DFT (PBEsol) run on tetragonal NbGaAl₂ [I4/mmm, No. 139] finished: resistivity of a square wire of width 8 nm at 300 K = 67.0 micro-ohm cm
r2SCAN meta-GGA run on MnP-type PdSi [Pnma, No. 62] finished: mean atomic volume = 14.8 Å^3/atom [lab value: volume 14.65 Å³/atom (diffraction)]
r2SCAN meta-GGA run on Rh2IrO6 [C2/m] finished: net magnetization = 0.00 μ_B/atom
DFT (PBEsol) run on cubic CaTl₂Bi [Fm3̄m, No. 225] finished: net magnetization = 0.00 μ_B/atom
derived from a calculation of effective masses (r2SCAN on HSE06+D3's structure, without spin-orbit coupling) run on hexagonal CdHSBr [P6₃mc, No. 186] finished: mean in-plane m_e* (r²SCAN) = 0.25 m0
an independent-particle absorption spectrum (r2SCAN+rVV10, shifted to HSE06's gap) run on rhombohedral Na₄HgP₂ [R3̄m, No. 166] (remark: by direct transitions alone, 0.48 eV above the indirect gap) finished: photon energy at α = 1 × 10⁴ cm⁻¹ = 2.07 eV
r2SCAN meta-GGA run on rhombohedral ZnPtF₆ [R3̄, No. 148] finished: net magnetization = 0.00 μ_B/atom
r2SCAN meta-GGA run on ErAlO3 [Pnma] (remark: 4f moments left out) finished: net magnetization = 0.00 μ_B/atom
r2SCAN meta-GGA run on rhombohedral Rh₄As₃Te₅ [R3, No. 146] finished: net magnetization = 0.00 μ_B/atom
r2SCAN+rVV10 run on RaPoO3 [P21/c] finished: ΔE_f = -1.99 eV atom⁻¹
r2SCAN meta-GGA run on monoclinic SbOI [P2₁, No. 4] finished: density = 4.74 g cm⁻³, energy relative to competing phases = 37 meV per atom, E_coh = 3.14 eV atom⁻¹
r2SCAN meta-GGA run on hexagonal LaGa₂ [P6/mmm, No. 191] finished: net magnetization = 0.00 μ_B/atom
r2SCAN meta-GGA run on monoclinic MgAlF₅ [C2/c, No. 15] finished: ε_inf = 1.93
r2SCAN meta-GGA run on tetragonal ZrN [P4/nmm, No. 129] finished: ΔE_f = -1.03 eV atom⁻¹ [lab value: ZrN (Fm-3m): formation enthalpy -87 kcal/mol (298 K)]
a calculation of effective masses (r2SCAN on HSE06's structure, without spin-orbit coupling) run on tetragonal ZnCN₂ [I4̄m2, No. 119] finished: direction-averaged hole mass = 0.92 m0, electron DOS mass = 0.67 m0, minimum directional electron effective mass = 0.59 m0, m*_e along the heaviest axis = 0.90 m0, interband spacing to the next-higher band at the electron band edge = 3.48 eV, DOS effective mass m_d* for holes = 2.38 m0
r2SCAN, of the electrons alone, at long wavelengths run on tetragonal LiRaCl₃ [I4/mcm, No. 140] finished: refractive index (RI) = 1.765, birefringence = 0.020